sodium manganese dioxide (NaMnO2) [P2/c, No. 13] | HISS | atomic volume: 10.7 A^3/atom; vs expt.: NaMnO2 (C2/m): volume = 10.70 Å³/atom (diffraction)
tetranickel nitride (Ni4N) [Pm-3m, No. 221], -2.4% biaxial strain parallel to (001) | r²SCAN | atomic volume: 9.8 A^3/atom
SbGa2Al2N5 [R3m, No. 160] | r²SCAN | atomic volume: 11.9 A^3/atom
CaPtLi2 [P4/mmm, No. 123] | MACE-MPA-0 (machine-learned potential) | atomic volume: 19.6 A^3/atom
Zr3HfCu2 [P4/mmm, No. 123] | optPBE-vdW | atomic volume: 19.4 A^3/atom
Ca2Cu2AsBi [Amm2, No. 38] | HSE06 | atomic volume: 22.7 A^3/atom
titanium aluminide (TiAl) [Pmma, No. 51] | r²SCAN | atomic volume: 16.0 A^3/atom
Be2CdS2Se [Cmc2_1, No. 36] | AM05 | atomic volume: 18.0 A^3/atom
CaAuF5 [P-1, No. 2], +0.5% biaxial strain parallel to (001) | r²SCAN | atomic volume: 17.1 A^3/atom
RuPdGe2 [P4/mmm, No. 123] | PBEsol | atomic volume: 14.3 A^3/atom
Pt2CuAl2 [P3m1] | r²SCAN | atomic volume: 15.6 A^3/atom
Ge [Ia-3] | PET-OMat-S (machine-learned potential) | atomic volume: 21.8 A^3/atom; vs expt.: Ge (Fd-3m): volume = 22.63 Å³/atom (298 K, diffraction)
LiRhS2 [P-3m1] | PET-OMAD-S (machine-learned potential) | atomic volume: 15.3 A^3/atom
Cd2HgMgSe4 [Pmm2, No. 25] | HSE06 | atomic volume: 28.4 A^3/atom
phosphorus trifluoride (PF3) [Ama2, No. 40], P = 2 GPa | r²SCAN+D3(BJ)-ATM | atomic volume: 14.6 A^3/atom
AuLi2Zn [F-43m] | HSE06 | atomic volume: 15.0 A^3/atom
Rh2Cu3 [I4/mmm, No. 139], P = 16 GPa | PET-OMat-S (machine-learned potential) | atomic volume: 11.9 A^3/atom
Ba2SrMg2P4 [C2/m, No. 12] | GAM | atomic volume: 26.7 A^3/atom
barium hexafluorostannate (BaSnF6) [R-3m, No. 166], -1% axial strain in the [11-20] direction | r²SCAN+SOC | atomic volume: 15.1 A^3/atom
Cr2MoVN4 [P3m1] | HSE06 | atomic volume: 8.5 A^3/atom
Zr3SnO [Pm-3m] | PBEsol+U | atomic volume: 17.7 A^3/atom
SrLaPSe [R3m, No. 160] | PBEsol | atomic volume: 28.4 A^3/atom
LaPdIrGe2 [I-4m2] | PBEsol | atomic volume: 18.6 A^3/atom
YScSi2 [Amm2, No. 38] | LDA | atomic volume: 19.0 A^3/atom